Calculated properties

SrRhGa (space group P4/nmm, tetragonal) by GGA-PBEsol => average DOS within approximately ±0.2 eV of the Fermi level 0.311 states/eV per atom
Pt3Mg2Cu (space group P-3m1, trigonal) by MACE-MPA-0 (machine-learned potential) => Voigt–Reuss–Hill shear modulus 46.58 GPa, Young's modulus E in the Hill approximation 125.8 GPa, elastic tensor component C11 211.6 GPa, elastic tensor component C12 98.19 GPa, elastic tensor component C13 100.5 GPa, elastic tensor component C33 247.5 GPa
Na2MoBr6 (space group R-3, rhombohedral) by PBEsol+SOC => average DOS within approximately ±0.2 eV of the Fermi level 0.597 states/eV per atom, largest atomic spin magnetic moment 1.686 Bohr magnetons, largest absolute orbital contribution to an atom's magnetic moment 0.151 Bohr magnetons
FePdPt2 (space group P4/mmm), -0.75% uniaxial strain along [110] by PBEsol+DMFT => maximum long-time d-shell magnetic moment in the paramagnetic phase 2.930 Bohr magnetons, largest instantaneous d-shell magnetic moment 3.062 Bohr magnetons
CuPS3 (space group P42/mnm), +3.6% uniaxial strain along [001] by TASK => theoretical band gap E_g 1.58 eV; vs observed: unstrained CuPS3 (P42/mnm): band gap = 2.2 eV (298 K, UV-vis diffuse reflectance)
MgCdSe2 (space group I-42d) by GGA-PBEsol => elastic tensor component C33 61.94 GPa, elastic tensor component C44 21.90 GPa, Poisson's ratio from the Hill-averaged bulk and shear moduli 0.362, longitudinal sound velocity v_l (polycrystalline) 3.933 km/s, aggregate shear-wave velocity V_S 1.827 km/s, Θ_D (elastic) 203.8 K
AgTlI2 (space group I4/mcm) by r²SCAN => lowest optical phonon frequency at Γ (imaginary shown as negative) 18.86 cm^-1
BaSr3H4As4 (space group Imm2, orthorhombic) by GGA-PBEsol (remark: without LO-TO splitting) => ω_max(Γ) 2239 cm^-1
PbZn2CdSe2Te2 (space group Cm, monoclinic) by GGA-PBEsol => relative permittivity ε_r (electronic contribution, averaged over directions) 12.51, n_∞ (orientational average) 3.536
V2TiSiC4 (space group P3m1), +2.25% uniaxial strain along [0001] by r²SCAN => mean ε_trans -0.624 %
Ta2VNi (space group P4/mmm, tetragonal) by r2SCAN+rVV10 => average DOS within approximately ±0.2 eV of the Fermi level 1.006 states/eV per atom, average Fermi velocity 3.332 10⁵ m/s
PbZn3S4 (space group I-42m) by LDA => hole effective mass (harmonic mean over directions) 0.956 m0